- Au2S (Pn-3m), at 2 GPa: hybrid DFT (HSE06) mean atomic volume 24.2 Å^3/atom [expt.: Au2S (Pn-3m) at ambient pressure: volume = 21.09 Å³/atom (diffraction)]
- Hg5MgS3Se3 (P3m1, trigonal): r²SCAN-L mean atomic volume 27.8 Å^3/atom